First-principles data

B2 ZrRu by DFT-r2SCAN → RMS Fermi velocity vF,rms 8.11 10⁵ m/s, ωp,a 4.84 eV, plasma frequency along the b axis 4.84 eV, plasma energy along the c direction 4.84 eV
LiGaW2O8 (P2/c) by HSE06+D3 → calculated band gap 4.8 eV
Zr₄GaN₂ (Cmcm) by DFT-r2SCAN → net magnetization 0.0 μB/atom
Ti₃SnO₈ (P2) by DFT-HSE06 → high-frequency relative permittivity 5.29, lowest optical phonon frequency ω_opt(Γ) 130 1/cm, highest optical phonon frequency for q → 0 including the nonanalytic term 849 1/cm
Zr6Cu7Zn16 (Fm-3m) by DFT-r2SCAN → theoretical density 7.85 g/cm3, energy above the convex hull of competing phases -7 meV per atom, atomisation energy per atom 3.21 eV/atom, electronic DOS g(EF) 0.43 per eV per atom
MgTi5O11 (Cmc21) by DFT-r2SCAN → E_form -3.2 eV/atom
Tm₂CdIn₅ (Pbam) by DFT-r2SCAN → E_form -0.5 eV/atom
spinel magnesium orthogermanate, temperature: 300, mass of: Ge, mass: 28.1 by Boltzmann equation in the hybrid HSE06, with Ge's mass set to 28.1 → orientationally averaged κph at room temperature from the BTE with HSE06 force constants and an artificial mass for one element 38.50 W/m-K, lattice thermal conductivity along the most conductive direction at room temperature from the Boltzmann transport equation (HSE06, atomic mass of one element changed) 38.50 W/m-K, phonon thermal conductivity κph in the lowest-κ direction at room temperature, from the Boltzmann equation with the HSE06 hybrid functional and a modified mass for one element 38.50 W/m-K, κph along the most conductive direction divided by κph along the least conductive at room temperature (Peierls–Boltzmann equation, HSE06, one element's mass artificially changed) 1.00, average isotopically pure lattice thermal conductivity at room temperature (BTE, HSE06, atomic mass of one element changed) 40.22 W/m-K, average phonon linewidth-to-frequency ratio at room temperature from the HSE06 Boltzmann transport equation with the mass of one element altered 0.81 %
Hg₂SnSiP₄ (I4̄), temperature: 300 by DFT-HSE06 → largest principal value of the lattice thermal conductivity tensor at room temperature (HSE06, phonon BTE) 3.07 W/m-K, average isotopically pure lattice thermal conductivity at room temperature (BTE, HSE06) 2.97 W/m-K, 4-phonon scattering normalised by total scattering for heat-transporting modes at room temperature (phonon Boltzmann equation, HSE06 hybrid DFT) 24.2 %, phonon MFP at 50% of cumulative κL at room temperature from the HSE06 Boltzmann transport equation 166.3 nm, κL along a at room temperature (HSE06, BTE) 3.07 W/m-K, BTE-calculated LTC along the b axis at room temperature using HSE06 3.07 W/m-K
wurtzite-derived Zn₃MoN₄ by r2SCAN+rVV10 → cell volume per atom 12 Å3/atom; vs experiment: volume 12.33 Å³/atom (295 K, diffraction)
ScMg₃Au₂ (Pmc2₁) by DFT-r2SCAN → cell volume per atom 20 Å3/atom
Sr₃TiNb₄O₁₅ (Pc), (0 1 0) surface by DFT-r2SCAN (remark: may be polar) → surface energy γ 1.3 J/m2
NdAgO₂ (R3̄m) by DFT-r2SCAN → highest Γ-point phonon frequency without LO–TO splitting 593 1/cm, frequency of the most intense Raman mode in the 120–400 cm⁻¹ range 360 1/cm, Raman scattering efficiency of the strongest peak in the 120–400 cm⁻¹ range 264.2 10⁻⁹ per cm and steradian, area of the most intense Raman band in the 120–400 cm⁻¹ range as a percentage of the full-spectrum area 92 %, total Raman efficiency S_tot in the 120–400 cm⁻¹ window without LO lines 264.2 10⁻⁹ per cm and steradian
Sc₆Ni₂Pd (Immm) by DFT-r2SCAN → ratio of the second-largest to the largest principal plasma energy 0.95, flat-surface solar absorptance 43 %, luminous transmittance in daylight (10 nm film) 27 %, Q_LSP (−ε′/ε″) at 250 nm 0.287, reflectivity at 250 nm 42 %, reflectance contrast between polarisations at 250 nm 8 points
Ag₂(NO₃)Cl (Pnma) by r2SCAN+rVV10 → theoretical density 5.16 g/cm3, energy above the convex hull of competing phases -2 meV per atom, atomisation energy per atom 3.44 eV/atom
CaZn₂O₃ (Cmc2₁) by AMSET without the carriers' screening of phonons (r2SCAN's bands fitted to HSE06's, with spin-orbit coupling) → ratio of POP to total scattering rate for holes in the pristine crystal at T = 900 K 86 %, ratio of the maximum p-type power factor along the best axis to the worst-axis power factor at the same carrier concentration (AMSET, 900 K) 4.6, (S²σ)_max for hole doping along the highest-PF axis (AMSET, T = 900 K) 4.3 μW/(cm K²), electrical conductivity σ computed with AMSET for 10¹⁹ cm⁻³ hole doping at 900 K 1 S/cm, AMSET carrier mobility at a p-type doping level of 10¹⁹ cm⁻³ and T = 900 K 0.0 cm²/(V s)
Ba₂Sr₃CaMg₂Si₄O₁₆ (P3m1) by DFT-r2SCAN → shear modulus μ 66 GPa, E 165 GPa
La₃YO₆ (Ia3̄) by DFT-HSE06 → net magnetization 0.0 μB/atom
MnFe₂Ge₃ (Cmmm), compare: mixture by DFT (LDA) → V0 (LDA) 13.60 Å3/atom, formation energy in the local density approximation -0.149 eV/atom, maximum local magnetic moment (LDA) 1.56 μB
MnCo₅Ga₆ (P4/mmm) by DFT-r2SCAN → E_form -0.2 eV/atom
L21 Pd₂MnAl, (1 1 0) surface by DFT-r2SCAN → workfunction 4.6 eV
wurtzite gallium mononitride (P6₃mc) by Boltzmann equation in the hybrid HSE06 → relative coherence contribution to the lattice thermal conductivity at room temperature (BTE, HSE06) 0.02 %, HSE06 anisotropy ratio (max/min) of the lattice thermal conductivity at room temperature 1.02, lowest principal lattice thermal conductivity κ_lat at room temperature with the HSE06 hybrid functional 231.75 W/m-K, mean fractional phonon linewidth ⟨Γ/ω⟩ at room temperature from HSE06 0.2 %, average lattice thermal conductivity at room temperature from the Boltzmann transport equation (HSE06) 235.04 W/m-K; vs experiment: thermal conductivity 2.3 W/(cm K) (wurtzite)
Nb₅Ga (Cmmm), (1 1 0) surface by DFT-r2SCAN → surface energy γ 2.3 J/m2
InAsSe (Pnma) by rev-vdW-DF2 → net magnetization 0.0 μB/atom